{"compound": "Ge2 Nd6 Ni1 S14", "space_group": "P3", "method": "PBE", "volume per atom [A^3/atom]": 22.6}
{"compound": "Fe1 Ge1 Ir2 Ni4", "space_group": "P4/mmm", "method": "PBE", "density of electronic states g(E) within roughly 0.2 eV on either side of the Fermi level [states/eV per atom]": 0.808, "spin polarization near E_F [%]": -16.84, "modulus of rigidity (Hill average) [GPa]": 92.00, "E_Hill [GPa]": 241.8, "C11 [GPa]": 381.2, "C12 [GPa]": 117.2}
{"compound": "WMoS3Se", "space_group": "P3m1", "system": "-3% biaxial strain in the (0001) plane", "method": "HSE06@PBE", "calculated minimum direct energy gap [eV]": 2.284}
{"compound": "Ba2In2O5", "space_group": "Pmm2", "method": "PBEsol", "formation energy [eV/atom]": -2.05}
{"compound": "GaSbP2", "space_group": "P-4m2", "system": "on the lattice of GaAlP2", "method": "HSE03", "calculated band gap [eV]": 0.00}
{"compound": "Al1 Rh2", "space_group": "I4/mmm", "method": "PBEsol", "remark": "without LO-TO splitting", "highest optical phonon frequency at Γ [cm-1]": 346}
{"compound": "In1 Sb1", "space_group": "C2/m", "method": "PBE+D3(BJ)", "volume per atom [A^3/atom]": 26.4, "lab value": "In1 Sb1 (F-43m): volume 33.85 Å³/atom (diffraction)"}
{"compound": "Ge2 O8 Pb1 Si1", "space_group": "C2", "method": "HSE06@PBE", "calculated minimum direct energy gap [eV]": 3.224}
{"compound": "Mg", "space_group": "Im-3m", "method": "MS2", "density of electronic states g(E) within roughly 0.2 eV on either side of the Fermi level [states/eV per atom]": 0.422, "average electron speed at the Fermi level [10⁵ m/s]": 11.42}
{"compound": "Cd4 S1 Se1 Te2", "space_group": "Pmm2", "method": "PBEsol", "remark": "doubtful", "density of electronic states g(E) within roughly 0.2 eV on either side of the Fermi level [states/eV per atom]": 0.236}
{"compound": "A15 Cr3Ge", "system": "(001) plane strained biaxially by +2%", "method": "PBE", "density ρ [g/cm^3]": 7.660, "nearest-neighbor distance averaged over all atoms [Å]": 2.367, "minimum first-shell distance around Cr [Å]": 2.266, "largest Cr–ligand distance in the first coordination shell [Å]": 2.852, "ε_zz (z normal to the (001) plane) [%]": -1.150, "lab value": "unstrained Cr3Ge (cubic, Pm-3n): density 7.68 g/cm³ (theoretical)"}
{"compound": "TlTaS3", "space_group": "Pnma", "system": "+2.25% uniaxial strain along [100]", "method": "PET-OMat-S (machine-learned potential)", "strain energy per atom [meV/atom]": 0.761, "uniaxial stress (tension positive) [GPa]": 0.403}
{"compound": "Fe6 Ni1 Pt1", "space_group": "P4/mmm", "system": "-0.75% axial strain in the [110] direction", "method": "PET-OMat-S (machine-learned potential)", "remark": "doubtful: it relaxed to a cell whose proportions differ from the given one's by over 8%", "volume per atom [A^3/atom]": 12.2}
{"compound": "F4 Li1 Sc1", "space_group": "R-3m", "system": "at 5 gigapascals", "method": "PBE", "volume per atom [A^3/atom]": 10.7}
{"compound": "Co1 Ir1 Si2", "space_group": "P21", "system": "-2.4% axial strain in the [001] direction", "method": "PBE", "volume per atom [A^3/atom]": 12.2}
{"compound": "As2 Ga3 P1", "space_group": "Imm2", "system": "-2.25% axial strain in the [001] direction", "method": "GFN1-xTB (tight binding)", "lowest optical phonon frequency at Γ (imaginary shown as negative) [cm-1]": 64.75}
{"compound": "K2BiNbO6", "space_group": "Fm-3m", "method": "PBEsol", "CBM effective mass [mₑ]": 0.25}
{"compound": "Hf1 O4 Zr1", "space_group": "Pc", "method": "LDA", "CBM effective mass [mₑ]": 1.31}
{"compound": "Hf1 Se1 Te1", "system": "atomically thin sheet, under an in-plane biaxial strain of -1%", "method": "PBEsol", "nearest-neighbor distance averaged over all atoms [Å]": 2.714, "vertical height h between the lowest and highest atoms [Å]": 3.384, "minimum first-shell distance around Te [Å]": 2.871, "largest Te–ligand distance in the first coordination shell [Å]": 2.871}
{"compound": "La1 Mg1 Tl1", "space_group": "P-62m", "system": "-0.8% axial strain in the [11-20] direction", "method": "PET-OMAD-S (machine-learned potential)", "strain energy per atom [meV/atom]": 0.319, "uniaxial stress (tension positive) [GPa]": -0.519}
{"compound": "Mo1 Se2", "system": "atomically thin sheet, under an in-plane biaxial strain of -0.5%", "method": "PBEsol", "valence band maximum below the vacuum level [eV]": 5.34}
{"compound": "Mo1 Si4 W1", "space_group": "P2", "system": "(010) plane strained biaxially by +0.8%", "method": "SevenNet-0 (machine-learned potential)", "strain energy per atom [meV/atom]": 1.214, "average in-plane normal stress (+ tensile, − compressive) [GPa]": 1.813}
{"compound": "Al1 Li2 Tl1", "space_group": "Fm-3m", "method": "PBEsol", "formation energy [eV/atom]": -0.15}
{"compound": "Sm2Co3C6", "space_group": "Cmmm", "method": "PBE", "formation energy [eV/atom]": 0.17}
{"compound": "Cs1 Nb1 O3", "space_group": "R3m", "method": "PBEsol", "calculated band gap [eV]": 3.21}
{"compound": "PdAu6AgIn2", "space_group": "P3m1", "system": "at 2 GPa", "method": "vdW-DF2", "remark": "doubtful", "density of electronic states g(E) within roughly 0.2 eV on either side of the Fermi level [states/eV per atom]": 0.329}
{"compound": "HfPtNi2Si4", "space_group": "Pm", "method": "r²SCAN", "volume per atom [A^3/atom]": 14.4}
{"compound": "Ge3 Y1", "space_group": "Cmcm", "method": "PET-MAD-S 1.6 (machine-learned potential)", "volume per atom [A^3/atom]": 20.6}
{"compound": "Mn2Fe3Ni5", "space_group": "P2/m", "system": "-3% biaxial strain in the (001) plane", "method": "MEAM (force field)", "remark": "doubtful: it relaxed to a cell whose proportions differ from the given one's by over 8%", "volume per atom [A^3/atom]": 11.2}
{"compound": "S7 Se1 W4", "space_group": "R3m", "system": "ε_biax = +1% in the (0001) plane, all other strains zero", "method": "LDA", "strain energy per atom [meV/atom]": 3.202, "average in-plane normal stress (+ tensile, − compressive) [GPa]": 2.995}
{"compound": "Mg1 O3 Ti1", "space_group": "P4mm", "system": "same cell size and shape as MgHfO3", "method": "LDA", "lowest optical phonon frequency at Γ (imaginary shown as negative) [cm-1]": 171.9, "average high-frequency dielectric constant": 4.147, "orientationally averaged refractive index in the long-wavelength limit": 2.037, "birefringence (n_e − n_o)": -0.062, "lab value": "unstrained Mg1 O3 Ti1 (geikielite (hexagonal), R-3): refractive index 2.19 (mean index)"}
{"compound": "Br1 Mg2 Mo1 N2", "space_group": "P-6m2", "method": "PBEsol", "volume per atom [A^3/atom]": 13.8}